{"formula": "Ni(NO3)2", "sg": "P-3", "xc": "r2SCAN+U+rVV10", "volume per atom [A^3/atom]": 10.1, "experiment": "Ni(NO3)2 (Pa-3): volume = 10.85 Å³/atom (diffraction)"}
{"formula": "Cs2TiW2TeO12", "sg": "C2/m", "xc": "hybrid DFT (HSE06)", "volume per atom [A^3/atom]": 14.8}
{"formula": "NaIn6Sb6", "sg": "R-3m", "xc": "r2SCAN+rVV10", "volume per atom [A^3/atom]": 33.9}
{"formula": "NaBiTeS", "sg": "P4/nmm", "xc": "r2SCAN+rVV10", "volume per atom [A^3/atom]": 30.1}
{"formula": "Er2ZnSi3", "sg": "Fmmm", "xc": "DFT (r2SCAN)", "volume per atom [A^3/atom]": 18.3}
{"formula": "Cd4AuAl(BF4)4F12", "sg": "P-1", "xc": "r2SCAN+rVV10", "volume per atom [A^3/atom]": 11.9}
{"formula": "γ-TiAl", "sg": "P4/mmm", "xc": "DFT (r2SCAN)", "volume per atom [A^3/atom]": 16.1}
{"formula": "Fe3AlSi2", "sg": "P4/mmm", "xc": "DFT (r2SCAN)", "volume per atom [A^3/atom]": 10.8}
{"formula": "Sr2CoRuO6", "sg": "P4/mbm", "xc": "DFT-PBEsol", "volume per atom [A^3/atom]": 11.4}
{"formula": "AlPaBr4Cl3F", "sg": "P1", "xc": "DFT (r2SCAN)", "volume per atom [A^3/atom]": 33.7}
{"formula": "Pb3HfO8", "sg": "P2", "xc": "hybrid DFT (HSE06)", "volume per atom [A^3/atom]": 13.2}
{"formula": "TiTaVCo3Sn2Bi", "sg": "Cm", "xc": "DFT-PBEsol", "volume per atom [A^3/atom]": 16.8}